compound	symmetry	case	theory	theoretical band-gap energy [eV]	experiment
BiB3O6	Pca21	-	DD-RSH-CAM with spin-orbit coupling	5.50	BiB3O6 (C2): band gap 4.55 eV (single crystal)
copper indium telluride	No. 19	-	HSE	1.11	CuInTe2 (I-42d): band gap 0.95 eV
Ge5Se4S	No. 12	-	HSE	0.15	-
Sr3Bi2Al2O3	R32	-	r2SCANh	2.27	-
Ti4VN5	Immm	-	r²SCAN	0.00	-
yttrium tantalum nitride YTaN2	No. 194	-	HSE	0.00	-
boron nitride	No. 160	-	HSE	6.58	BN (phase not stated): band gap 6.0 eV
thallium cobalt oxide Tl2Co5O10	No. 2	-	r²SCAN	0.18	-
indium nitride In3N	No. 44	-	LDA	0.00	-
HgCdSeS	No. 160	-	HSE	0.69	-
Al31BiSb16As16	No. 3	without spin polarization	HSEsol	0.81	-
rubidium hafnium nitride RbHf5N6	No. 164	-	r²SCAN	0.00	-
cesium rubidium titanium oxide Cs3Rb2Ti8O18	No. 6	-	r²SCAN	0.00	-
LaMoO4	P21/c	-	r2SCAN+U	1.58	-
strontium calcium tin telluride SrCa2SnTe4	No. 8	-	r²SCAN	0.80	-
scandium titanium carbide Sc2Ti2C3	No. 166	-	r²SCAN	0.00	-